First-principles data

DFT (r2SCAN) run on B19 TiAu (Pmma), +1% biaxial strain in the (001) plane (remark: without LO-TO splitting) finished: highest phonon wavenumber at q = 0 (without LO–TO splitting) = 210 cm⁻¹
DFT (PBEsol) run on CdLiVO4 (Cmcm, orthorhombic), 5 GPa (remark: without LO-TO splitting) finished: highest phonon wavenumber at q = 0 (without LO–TO splitting) = 875 cm⁻¹
DFT (PBEsol) run on Ge7S2SeTe4 (R3m) (remark: without LO-TO splitting) finished: highest phonon wavenumber at q = 0 (without LO–TO splitting) = 231 cm⁻¹
CHGNet 0.3.0 (machine-learned potential) run on Ca2CuO3 (Immm, orthorhombic), (100) in-plane biaxial strain of +1% (remark: without LO-TO splitting) finished: highest phonon wavenumber at q = 0 (without LO–TO splitting) = 548 cm⁻¹; vs expt.: unstrained Ca2CuO3 (Immm): highest zone-centre phonon = 670 cm⁻¹ (powder, FTIR transmission)
DFT (r2SCAN) run on Sc5SbP4 (Immm, orthorhombic), at the lattice parameters of Y5SbP4 (remark: without LO-TO splitting) finished: highest phonon wavenumber at q = 0 (without LO–TO splitting) = 276 cm⁻¹
DFT-LDA run on BaCaAu2Bi2 (P-3m1, trigonal) (remark: without LO-TO splitting) finished: highest phonon wavenumber at q = 0 (without LO–TO splitting) = 194 cm⁻¹
DFT (r2SCAN) run on NbSi5C6 (P3m1, trigonal) (remark: without LO-TO splitting) finished: highest phonon wavenumber at q = 0 (without LO–TO splitting) = 902 cm⁻¹
PET-MAD-S 1.6 (machine-learned potential) run on BaPdCdGa (R3m), on the lattice of BaPdInGa (remark: without LO-TO splitting) finished: highest phonon wavenumber at q = 0 (without LO–TO splitting) = 170 cm⁻¹
hybrid DFT (HSE06) run on CaCd2ZnTe4 (R3m) (remark: without LO-TO splitting) finished: highest phonon wavenumber at q = 0 (without LO–TO splitting) = 221 cm⁻¹
MACE-MPA-0 (machine-learned potential) run on CdPd2Cu (Fm-3m, cubic), at the lattice parameters of ZnPd2Cu (remark: without LO-TO splitting) finished: highest phonon wavenumber at q = 0 (without LO–TO splitting) = 225 cm⁻¹
DFT (r2SCAN) run on ZrO2 (P42/nmc), at 10 GPa (remark: without LO-TO splitting) finished: highest phonon wavenumber at q = 0 (without LO–TO splitting) = 693 cm⁻¹; vs expt.: ZrO2 (tetragonal, P42/nmc) at ambient pressure: highest zone-centre phonon = 648 cm⁻¹ (powder, Raman spectroscopy)
DFT (r2SCAN) run on InGaAl2N4 (P-42m, tetragonal), 2.5 GPa (remark: without LO-TO splitting) finished: highest phonon wavenumber at q = 0 (without LO–TO splitting) = 702 cm⁻¹
DFT (PBEsol) run on WNbSi (Pmmn, orthorhombic) (remark: without LO-TO splitting) finished: highest phonon wavenumber at q = 0 (without LO–TO splitting) = 396 cm⁻¹
DFT (PBEsol) run on Zn2ZrO4 (Pbam, orthorhombic) (remark: without LO-TO splitting) finished: highest phonon wavenumber at q = 0 (without LO–TO splitting) = 670 cm⁻¹
DFT (r2SCAN) run on Cs5AuCl4 (I4/mmm, tetragonal) (remark: without LO-TO splitting) finished: highest phonon wavenumber at q = 0 (without LO–TO splitting) = 135 cm⁻¹
DFT (r2SCAN) run on Ba3LaO4 (C2/m, monoclinic), (001) in-plane biaxial strain of -3% (remark: without LO-TO splitting) finished: highest phonon wavenumber at q = 0 (without LO–TO splitting) = 384 cm⁻¹
DFT (PBEsol) run on ScAlN2 (I41/amd) (remark: without LO-TO splitting) finished: highest phonon wavenumber at q = 0 (without LO–TO splitting) = 633 cm⁻¹
hybrid DFT (HSE06) run on Sc2Ru3Ir (R-3m, rhombohedral), at the lattice parameters of Sc2Fe3Ir (remark: without LO-TO splitting) finished: highest phonon wavenumber at q = 0 (without LO–TO splitting) = 298 cm⁻¹
EAM (force field) run on CuAl (Pm-3m, cubic) (remark: without LO-TO splitting) finished: highest phonon wavenumber at q = 0 (without LO–TO splitting) = 397 cm⁻¹
DFT (PBEsol) run on CoSb3 skutterudite, 1.5 GPa (remark: without LO-TO splitting) finished: highest phonon wavenumber at q = 0 (without LO–TO splitting) = 283 cm⁻¹; vs expt.: CoSb3 (Im-3) at ambient pressure: highest zone-centre phonon = 275 cm⁻¹ (infrared reflectivity)
DFT (PBEsol) run on Rb2AgAlCl6 (Fm-3m, cubic) (remark: without LO-TO splitting) finished: highest phonon wavenumber at q = 0 (without LO–TO splitting) = 330 cm⁻¹
DFT (PBEsol) run on CsAuCdSe2 (Cmme, orthorhombic), (001) in-plane biaxial strain of +0.75% (remark: without LO-TO splitting) finished: highest phonon wavenumber at q = 0 (without LO–TO splitting) = 234 cm⁻¹
DFT (PBEsol) run on ScCu2NiB (P4/mmm, tetragonal) (remark: without LO-TO splitting) finished: highest phonon wavenumber at q = 0 (without LO–TO splitting) = 649 cm⁻¹
rVV10 run on SnO2 (Ibam, orthorhombic), 6 GPa (remark: without LO-TO splitting) finished: highest phonon wavenumber at q = 0 (without LO–TO splitting) = 641 cm⁻¹; vs expt.: SnO2 (rutile, P42/mnm) at ambient pressure: highest zone-centre phonon = 782 cm⁻¹ (single crystal, B2g, Raman active)
DFT (r2SCAN) run on KSrP (F-43m, cubic) (remark: without LO-TO splitting) finished: highest phonon wavenumber at q = 0 (without LO–TO splitting) = 196 cm⁻¹
hybrid DFT (HSE06) run on ZnO (F-43m), +2.4% uniaxial strain along [001] (remark: without LO-TO splitting) finished: highest phonon wavenumber at q = 0 (without LO–TO splitting) = 395 cm⁻¹; vs expt.: ZnO (P63mc): highest zone-centre phonon = 552 cm⁻¹ (the silent B1 mode, at 10 K, by inelastic neutron scattering, on a single crystal)
PET-MAD-S 1.6 (machine-learned potential) run on Mg3Cu2In (P4/mmm), +0.75% biaxial strain in the (001) plane (remark: without LO-TO splitting) finished: highest phonon wavenumber at q = 0 (without LO–TO splitting) = 284 cm⁻¹
DFT (PBEsol) run on Hf2NbC3 (P-3m1), -0.8% uniaxial strain along [0001] (remark: without LO-TO splitting) finished: highest phonon wavenumber at q = 0 (without LO–TO splitting) = 653 cm⁻¹
PET-OMAD-S (machine-learned potential) run on Ti2GaSb3 (P-4m2, tetragonal) (remark: without LO-TO splitting) finished: highest phonon wavenumber at q = 0 (without LO–TO splitting) = 259 cm⁻¹
DFT (PBEsol) run on La2PtAuZn4 (Amm2, orthorhombic) (remark: without LO-TO splitting) finished: highest phonon wavenumber at q = 0 (without LO–TO splitting) = 190 cm⁻¹
DFT (PBEsol) run on SrInBi (P3m1, trigonal) (remark: without LO-TO splitting) finished: highest phonon wavenumber at q = 0 (without LO–TO splitting) = 123 cm⁻¹
DFT (r2SCAN) run on LiZn2InSe4 (I-42m, tetragonal) (remark: without LO-TO splitting) finished: highest phonon wavenumber at q = 0 (without LO–TO splitting) = 378 cm⁻¹